First-principles data

CoMgO2 (P3m1) by MACE-MPA-0 (machine-learned potential) (remark: not the ground state) → arithmetic mean of the Voigt and Reuss shear moduli 48.95 GPa, Young's modulus E in the Hill approximation 130.8 GPa, C11 208.1 GPa, C12 110.9 GPa, C13 97.55 GPa, C33 177.6 GPa
BaSrTiPbO6 (F-43m) by MACE-MPA-0 (machine-learned potential) → arithmetic mean of the Voigt and Reuss shear moduli 66.51 GPa, Young's modulus E in the Hill approximation 171.3 GPa, C11 239.8 GPa, C12 82.22 GPa, C44 59.37 GPa
CuRu3Al2 (P-3m1) by PET-OMat-S (machine-learned potential) → arithmetic mean of the Voigt and Reuss shear moduli 89.04 GPa, Young's modulus E in the Hill approximation 233.1 GPa, C11 356.1 GPa, C12 143.4 GPa, C13 109.2 GPa, C33 392.1 GPa
SnCsI2Br (Imma), Imma-ordered by SevenNet-0+D3(BJ) (machine-learned potential) → arithmetic mean of the Voigt and Reuss shear moduli 8.01 GPa, Young's modulus E in the Hill approximation 20.97 GPa, max. Γ phonon freq. (computed cell) 120.2 cm-1, ΔE relative to the P4/mmm configuration 0.862 meV/atom, Poisson's ratio (Hill) 0.309, longitudinal sound speed in the polycrystalline material 2.566 km/s
Fe14CoNi (Cmmm) by MACE-MPA-0 (machine-learned potential) → arithmetic mean of the Voigt and Reuss shear moduli 93.33 GPa, Young's modulus E in the Hill approximation 242.3 GPa
AlGaS3 (R-3) by DFT (PBEsol) → arithmetic mean of the Voigt and Reuss shear moduli 39.91 GPa, Young's modulus E in the Hill approximation 105.5 GPa, C11 169.4 GPa, C12 77.19 GPa, C13 55.76 GPa
Ca4AsNbS8 (C2/m) by DFT (PBE) → arithmetic mean of the Voigt and Reuss shear moduli 24.12 GPa, Young's modulus E in the Hill approximation 62.73 GPa
Al2YInN4 (P3m1) by PET-MAD-S 1.6 (machine-learned potential) → arithmetic mean of the Voigt and Reuss shear moduli 42.09 GPa, Young's modulus E in the Hill approximation 115.7 GPa, C11 242.5 GPa, C12 96.44 GPa, C13 103.6 GPa, C33 303.4 GPa
PtHgO2 (P21/c) by SevenNet-0 (machine-learned potential) (remark: doubtful: it relaxed to a cell whose proportions differ from the given one's by over 8%) → arithmetic mean of the Voigt and Reuss shear moduli 17.46 GPa, Young's modulus E in the Hill approximation 48.46 GPa
CaB6 (Pm-3m) by AM05 → arithmetic mean of the Voigt and Reuss shear moduli 84.16 GPa, Young's modulus E in the Hill approximation 213.1 GPa, C11 438.6 GPa, C12 8.37 GPa, C44 39.45 GPa, Poisson's ratio (Hill) 0.266 [expt.: Young's modulus = 451 GPa (298 K)]
Ta2I (C2/m) by PET-MAD-S 1.6 (machine-learned potential) → arithmetic mean of the Voigt and Reuss shear moduli 57.93 GPa, Young's modulus E in the Hill approximation 148.3 GPa, Poisson's ratio (Hill) 0.280, longitudinal sound speed in the polycrystalline material 3.875 km/s, polycrystalline transverse sound velocity 2.142 km/s, Debye characteristic temperature from elastic data 255.8 K
zinc blende SiGe (F-43m) by DFT (PBEsol) → arithmetic mean of the Voigt and Reuss shear moduli 56.30 GPa, Young's modulus E in the Hill approximation 137.3 GPa, energy per atom referenced to the P3m1 structure -5.81 meV/atom
6H-ZnS (P63mc) by Stillinger-Weber (force field) → arithmetic mean of the Voigt and Reuss shear moduli 22.19 GPa, Young's modulus E in the Hill approximation 60.91 GPa, C11 110.8 GPa, C12 65.06 GPa, C13 63.16 GPa, C33 111.5 GPa [expt.: ZnS (phase not stated): Young's modulus = 75 GPa (single crystal); ZnS (β, F-43m): shear modulus = 31.8 GPa (polycrystal)]
AuMn3La2Si4 (P-4m2) by PET-OMat-S (machine-learned potential) → arithmetic mean of the Voigt and Reuss shear moduli 61.46 GPa, Young's modulus E in the Hill approximation 152.3 GPa, C11 158.7 GPa, C12 50.91 GPa, C13 73.49 GPa, C33 166.7 GPa
Ge2TeSe (P4/mmm) by rev-vdW-DF2 → arithmetic mean of the Voigt and Reuss shear moduli 42.05 GPa, Young's modulus E in the Hill approximation 100.2 GPa, C11 108.4 GPa, C12 53.67 GPa, C13 0.70 GPa, C33 159.1 GPa
Zn2HgCdS4 (P3m1) by PET-OMat-S (machine-learned potential) → arithmetic mean of the Voigt and Reuss shear moduli 22.52 GPa, Young's modulus E in the Hill approximation 59.80 GPa, C11 85.05 GPa, C12 43.55 GPa, C13 38.76 GPa, C33 110.1 GPa
Si7Ge (P-43m) by GFN1-xTB (tight binding) → arithmetic mean of the Voigt and Reuss shear moduli 44.35 GPa, Young's modulus E in the Hill approximation 112.7 GPa, C11 125.5 GPa, C12 60.21 GPa, C44 54.48 GPa, Poisson's ratio (Hill) 0.271
Sc2BiTiO6 (R3) by CHGNet 0.3.0 (machine-learned potential) → arithmetic mean of the Voigt and Reuss shear moduli 34.28 GPa, Young's modulus E in the Hill approximation 94.24 GPa, C11 182.1 GPa, C12 116.6 GPa, C13 98.13 GPa, C33 149.2 GPa
Ni3PtFe4 (C2/m) by SevenNet-0 (machine-learned potential) → arithmetic mean of the Voigt and Reuss shear moduli 50.09 GPa, Young's modulus E in the Hill approximation 134.8 GPa
CsCl-type IrGa (Pm-3m) by DFT (PBEsol) (remark: doubtful: differences from other cells or methods may come from unequal k-meshes, smearings or other settings) → arithmetic mean of the Voigt and Reuss shear moduli 51.31 GPa, Young's modulus E in the Hill approximation 144.1 GPa, C11 287.3 GPa, C12 230.7 GPa, C44 76.39 GPa, Poisson's ratio (Hill) 0.404
Mo2Ti5C3N4 (Cm) by MACE-MPA-0 (machine-learned potential) → arithmetic mean of the Voigt and Reuss shear moduli 166.9 GPa, Young's modulus E in the Hill approximation 422.3 GPa, Poisson's ratio (Hill) 0.265, longitudinal sound speed in the polycrystalline material 9.108 km/s, polycrystalline transverse sound velocity 5.153 km/s, Debye characteristic temperature from elastic data 795.3 K
InP (P-6m2) by GFN1-xTB (tight binding) → arithmetic mean of the Voigt and Reuss shear moduli 35.96 GPa, Young's modulus E in the Hill approximation 94.87 GPa, relative energy vs. the sphalerite-type polymorph 170.8 meV/atom, Poisson's ratio (Hill) 0.319, longitudinal sound speed in the polycrystalline material 4.817 km/s, polycrystalline transverse sound velocity 2.482 km/s [expt.: InP (F-43m): shear modulus = 34 GPa, Young's modulus = 86 GPa, longitudinal speed of sound = 5.16 km/s; InP (zincblende, F-43m): Poisson's ratio = 0.37 (single crystal, 300 K, stress and strain within (111) plane, derived from measured elastic constants, ultrasound velocity), transverse speed of sound = 3.103 km/s (300 K, one of two shear modes)]
HgCd2Te3 (I-4m2) by DFT (PBEsol) → arithmetic mean of the Voigt and Reuss shear moduli 14.03 GPa, Young's modulus E in the Hill approximation 37.84 GPa, C11 64.68 GPa, C12 24.66 GPa, C13 35.97 GPa, C33 52.19 GPa
zinc blende AlP (F-43m) by PBE+D3(BJ) → arithmetic mean of the Voigt and Reuss shear moduli 48.82 GPa, Young's modulus E in the Hill approximation 123.4 GPa, energy difference ΔE with respect to the wurtzite phase -5.36 meV/atom, Poisson's ratio (Hill) 0.264, Vickers hardness H_V from an empirical formula 7.371 GPa [expt.: microindentation hardness = 5.5 GPa]
γ-Si3N4 (Fd-3m) by MACE-MPA-0 (machine-learned potential) → arithmetic mean of the Voigt and Reuss shear moduli 275.8 GPa, Young's modulus E in the Hill approximation 646.3 GPa, energy per atom referenced to the P63/m structure 151.9 meV/atom [expt.: shear modulus = 148 GPa (γ, spinel, nanoindentation), Young's modulus = 583.8 GPa (cubic spinel (gamma), ceramic, Brillouin scattering)]
B3NPAs (Cm) by MACE-MPA-0 (machine-learned potential) → arithmetic mean of the Voigt and Reuss shear moduli 96.51 GPa, Young's modulus E in the Hill approximation 248.7 GPa, Poisson's ratio (Hill) 0.288, Vickers hardness H_V from an empirical formula 14.57 GPa, longitudinal sound speed in the polycrystalline material 9.041 km/s, polycrystalline transverse sound velocity 4.932 km/s
Ni4GeSi3 (Pm) by PET-OMat-S (machine-learned potential) → arithmetic mean of the Voigt and Reuss shear moduli 57.56 GPa, Young's modulus E in the Hill approximation 153.7 GPa, Poisson's ratio (Hill) 0.335, longitudinal sound speed in the polycrystalline material 5.976 km/s, polycrystalline transverse sound velocity 2.975 km/s, Debye characteristic temperature from elastic data 428.2 K
ZrTi3Si3Ge (Pm) by MACE-MPA-0 (machine-learned potential) → arithmetic mean of the Voigt and Reuss shear moduli 84.00 GPa, Young's modulus E in the Hill approximation 211.3 GPa, Poisson's ratio (Hill) 0.258, longitudinal sound speed in the polycrystalline material 7.087 km/s, polycrystalline transverse sound velocity 4.048 km/s, Debye characteristic temperature from elastic data 533.0 K
AgLiH2 (I41/amd) by PET-MAD-S 1.6 (machine-learned potential) (remark: doubtful: it relaxed to a cell whose proportions differ from the given one's by over 8%) → arithmetic mean of the Voigt and Reuss shear moduli 24.04 GPa, Young's modulus E in the Hill approximation 61.77 GPa, C11 99.25 GPa, C12 37.66 GPa, C13 36.93 GPa, C33 45.67 GPa
Ba4SbNbS8 (C2/m) by DFT (PBE) → arithmetic mean of the Voigt and Reuss shear moduli 23.52 GPa, Young's modulus E in the Hill approximation 60.78 GPa
ZrAl2SrO6 (P4/mmm) by SevenNet-l3i5 (machine-learned potential) → arithmetic mean of the Voigt and Reuss shear moduli 112.5 GPa, Young's modulus E in the Hill approximation 281.5 GPa, C11 300.4 GPa, C12 142.1 GPa, C13 114.0 GPa, C33 353.3 GPa
NiMn2 (I4/mmm) by PET-OMat-S (machine-learned potential) (remark: not the ground state) → arithmetic mean of the Voigt and Reuss shear moduli 57.62 GPa, Young's modulus E in the Hill approximation 147.6 GPa, C11 203.3 GPa, C12 11.84 GPa, C13 99.69 GPa, C33 228.6 GPa